First-principles data

compound  symmetry  theory  ΔH<sub>f</sub> [eV/atom]  experimental value
KLaHfTiO<sub>6</sub>  F-43m  SevenNet-l3i5 (machine-learned potential)  -3.10  -
MnP-type PtGe  -  MACE-MPA-0 (machine-learned potential)  -0.49  formation enthalpy = -90.79 kJ/mol (direct synthesis calorimetry)
Co<sub>4</sub>HfZrSiGe<sub>3</sub>  Amm2  PBE  -0.53  -
Hf3CN2  Immm  r2SCAN  -1.70  -